With PBEsol, we obtain for MgCdZnSe3 (space group P63mc) a cell volume per atom of 25.5 Å³/atom. With PBEsol, we obtain for GeLiNaSe4Zn (space group Pc) a cell volume per atom of 25.2 Å³/atom. With PET-MAD-S 1.6 (machine-learned potential), we obtain for Cu2HgSSe2SnTe (space group Cm) a cell volume per atom of 25.1 Å³/atom. With SevenNet-0 (machine-learned potential), we obtain for AgF6K2Na (space group Fm-3m) a cell volume per atom of 16.3 Å³/atom. Calculations on Mg7Zn (space group P-6m2) with BEEF-vdW yield a cell volume per atom of 21.7 Å³/atom. Calculations on Lu3Ni4Sb4Y (space group P-43m) with r²SCAN+rVV10 yield a cell volume per atom of 20.1 Å³/atom. Calculations on F3V (space group Pm-3m) with vdW-DF-cx yield a cell volume per atom of 14.2 Å³/atom. In experiments on F3V (R-3c), the volume is 12.95 Å³/atom (diffraction). With r²SCAN, we obtain for half-Heusler IrNbSn (under biaxial strain of +1.6% in the (001) plane) a cell volume per atom of 20.2 Å³/atom.